Crystal & Symmetry & System & Method & Result & lab value \\
\hline
Hg4Zn4S3Te5 & #156 & ε_[1-100] = +1.2%, uniaxial & DFT (PBEsol) & a 4.291 Å; cell parameter along the c axis 28.19 Å; theoretical density 6.704 g cm⁻³; average nearest-neighbour interatomic distance 2.557 Å; shortest Hg–neighbor distance in the first coordination shell 2.516 Å; longest Hg bond length in the first coordination shell 2.803 Å & - \\
TaSiC2 & #186 & under an applied pressure of 6 GPa & DFT (PBE) & a 3.180 Å; cell parameter along the c axis 11.02 Å; theoretical density 8.016 g cm⁻³; average nearest-neighbour interatomic distance 1.949 Å & - \\
rock-salt vanadium(IV) carbide & - & - & DFT (PBEsol) & a 4.129 Å; theoretical density 5.940 g cm⁻³; average nearest-neighbour interatomic distance 2.065 Å; shortest C–neighbor distance in the first coordination shell 2.065 Å; longest C bond length in the first coordination shell 2.065 Å & a = 4.18 Å (NaCl type), density 5.77 g/cm³ (face-centred cubic) \\
InGaS3 & #8 & (010)-plane biaxial strain: +1.5% & DFT (LDA) & a 15.77 Å; lattice parameter b 3.687 Å; cell parameter along the c axis 7.329 Å; theoretical density 4.476 g cm⁻³; average nearest-neighbour interatomic distance 2.388 Å; shortest S–neighbor distance in the first coordination shell 2.295 Å & - \\
KSrTiBiO6 & #216 & - & DFT (PBE) & a 8.165 Å; theoretical density 5.853 g cm⁻³; average nearest-neighbour interatomic distance 2.169 Å & - \\
NaGdSSe & #160 & (0001)-plane biaxial strain: -1.5% & DFT (PBEsol) & a 3.994 Å; cell parameter along the c axis 20.43 Å; theoretical density 5.141 g cm⁻³; average nearest-neighbour interatomic distance 2.813 Å; shortest Na–neighbor distance in the first coordination shell 2.921 Å; longest Na bond length in the first coordination shell 2.965 Å & - \\
NbTi3Si4 & #47 & - & DFT (PBEsol) & a 3.549 Å; lattice parameter b 4.312 Å; cell parameter along the c axis 7.568 Å; theoretical density 5.002 g cm⁻³; average nearest-neighbour interatomic distance 2.585 Å; shortest Nb–neighbor distance in the first coordination shell 2.622 Å & - \\
AgZn & P4/mmm & - & DFT (LDA) & a 3.118 Å; cell parameter along the c axis 3.010 Å; theoretical density 9.834 g cm⁻³; average nearest-neighbour interatomic distance 2.669 Å & - \\
VFeNiSi & I-4m2 & at 12 GPa & DFT (PBE) & a 4.018 Å; cell parameter along the c axis 5.412 Å; theoretical density 7.359 g cm⁻³; average nearest-neighbour interatomic distance 2.422 Å; shortest V–neighbor distance in the first coordination shell 2.422 Å; longest V bond length in the first coordination shell 2.841 Å & - \\
strontium zirconium trioxide & #38 & - & DFT (PBE) & a 4.158 Å; lattice parameter b 5.881 Å; cell parameter along the c axis 5.936 Å; theoretical density 5.191 g cm⁻³; average nearest-neighbour interatomic distance 2.172 Å; d_min(Zr–any atom) 2.042 Å & SrZrO3 (Pnma): density 5.48 g/cm³ \\
Pd2Cu3 & #123 & - & DFT (LDA) & a 2.939 Å; cell parameter along the c axis 14.24 Å; theoretical density 10.90 g cm⁻³; average nearest-neighbour interatomic distance 2.508 Å; shortest Pd–neighbor distance in the first coordination shell 2.538 Å; longest Pd bond length in the first coordination shell 2.939 Å & - \\
InGa3As4 & #8 & - & DFT (PBE) & a 15.40 Å; lattice parameter b 4.139 Å; cell parameter along the c axis 7.173 Å; theoretical density 5.114 g cm⁻³; average nearest-neighbour interatomic distance 2.517 Å; conventional unit cell angle β 117.6 deg & - \\
β-divanadium nitride & - & ε_[11-20] = +0.5%, uniaxial & DFT (PBEsol) & a 4.867 Å; cell parameter along the c axis 4.503 Å; theoretical density 6.230 g cm⁻³; average nearest-neighbour interatomic distance 1.978 Å; shortest N–neighbor distance in the first coordination shell 1.976 Å; longest N bond length in the first coordination shell 1.982 Å & unstrained V2N (P-31m): density 5.99 g/cm³; unstrained V2N (β, hexagonal ε-Fe2N type, P-31m): a = 4.91, c = 4.541 Å (at nitrogen-rich phase boundary) \\
HfTiNb2Si8 & #44 & - & DFT (PBEsol) & a 3.569 Å; lattice parameter b 7.191 Å; cell parameter along the c axis 13.88 Å; theoretical density 5.936 g cm⁻³; average nearest-neighbour interatomic distance 2.514 Å & - \\
ScGa2In3N6 & #12 & ε_[001] = +2%, uniaxial & DFT (r2SCAN) & a 5.519 Å; lattice parameter b 9.495 Å; cell parameter along the c axis 5.628 Å; theoretical density 7.350 g cm⁻³; average nearest-neighbour interatomic distance 2.197 Å; shortest Ga–neighbor distance in the first coordination shell 2.160 Å & - \\
Zr2Rh & I4/mcm & -0.75% biaxial strain in the (001) plane & DFT (r2SCAN) & a 6.444 Å; cell parameter along the c axis 5.700 Å; theoretical density 8.008 g cm⁻³; average nearest-neighbour interatomic distance 2.790 Å; shortest Rh–neighbor distance in the first coordination shell 2.790 Å; longest Rh bond length in the first coordination shell 2.850 Å & unstrained Zr2Rh (CuAl2 type, I4/mcm): a = 6.49, c = 5.605 Å (reacted at 1130 C) \\
MoCrC2 & #194 & - & DFT (PBEsol) & a 2.794 Å; cell parameter along the c axis 10.86 Å; theoretical density 7.777 g cm⁻³; average nearest-neighbour interatomic distance 2.074 Å; shortest Cr–neighbor distance in the first coordination shell 2.037 Å; longest Cr bond length in the first coordination shell 2.037 Å & - \\
NiGa4 & #139 & - & DFT (PBEsol) & a 3.882 Å; cell parameter along the c axis 10.93 Å; theoretical density 6.809 g cm⁻³; average nearest-neighbour interatomic distance 2.416 Å & - \\
MoOsHgZn & #99 & under an applied pressure of 8 GPa & DFT (PBEsol) & a 3.033 Å; cell parameter along the c axis 6.477 Å; theoretical density 15.39 g cm⁻³; average nearest-neighbour interatomic distance 2.606 Å; mean distance d_avg of the 9 nearest atoms from the Mo site 2.723 Å & - \\
barium diazenide & #15 & - & DFT (r2SCAN) & a 7.163 Å; lattice parameter b 4.407 Å; cell parameter along the c axis 7.261 Å; theoretical density 4.955 g cm⁻³; average nearest-neighbour interatomic distance 1.695 Å; conventional unit cell angle β 104.8 deg & a = 7.175, b = 4.396, c = 7.239 Å (powder neutron diffraction, on the paper's own axes) \\
In2GaAlAs3P & Cm & - & DFT (PBEsol) & a 13.64 Å; lattice parameter b 4.118 Å; cell parameter along the c axis 7.122 Å; theoretical density 4.907 g cm⁻³; average nearest-neighbour interatomic distance 2.453 Å; conventional unit cell angle β 99.89 deg & - \\
TiCrN2 & #123 & (110)-plane biaxial strain: -1.2% & DFT (PBEsol) & a 2.930 Å; cell parameter along the c axis 4.084 Å; theoretical density 6.058 g cm⁻³; average nearest-neighbour interatomic distance 2.042 Å; shortest N–neighbor distance in the first coordination shell 2.042 Å; longest N bond length in the first coordination shell 2.090 Å & - \\
scandium orthoniobate & #31 & ε_[001] = -1%, uniaxial & DFT (PBEsol) & a 3.384 Å; lattice parameter b 7.608 Å; cell parameter along the c axis 5.253 Å; theoretical density 4.956 g cm⁻³; average nearest-neighbour interatomic distance 1.960 Å; shortest O–neighbor distance in the first coordination shell 1.840 Å & - \\
GeSi2C2Sn & #156 & - & DFT (PBEsol) & a 3.492 Å; cell parameter along the c axis 17.61 Å; theoretical density 4.849 g cm⁻³; average nearest-neighbour interatomic distance 2.074 Å & - \\